Simulation summary

Compound & Symmetry & Theory & Result & experiment \\
\hline
CaIr2SiP & I4mm & DFT-PBEsol & logarithmically averaged phonon energy ħω_log 23.6 meV; λ × mean-squared phonon energy 245 meV² & - \\
NaSbBr4 & Pnna & r2SCAN+rVV10 with independent particles and HSE06's gap, at long wavelengths & IPA birefringence Δn(0) in the static limit 0.078; independent-particle refractive index in the long-wavelength limit 2.17 & - \\
SnK$_3$Te$_3$ & C2/m & r2SCAN+rVV10 & formation enthalpy -0.98 eV/atom & - \\
PtNiBa$_2$O$_6$ & P-3m1 & r2SCAN+rVV10 & mass per unit volume 7.38 g/cm³; cohesion energy 5.15 eV/atom & - \\
Rb$_2$TeI$_2$Br$_4$ & I4/m & r2SCAN+rVV10 & formation enthalpy -1.08 eV/atom & - \\
Ag$_3$PO$_4$ (silver orthophosphate) & P-43n & r2SCAN+rVV10 & volume per atom 13.4 Å3/atom & volume = 13.68 Å³/atom (diffraction) \\
RhSrP & P-6m2 & DFT-PBEsol & formation enthalpy -0.93 eV/atom & - \\
MgIn2Se4 & I-4 & r2SCAN+rVV10 & mass per unit volume 4.80 g/cm³; cohesion energy 3.47 eV/atom & - \\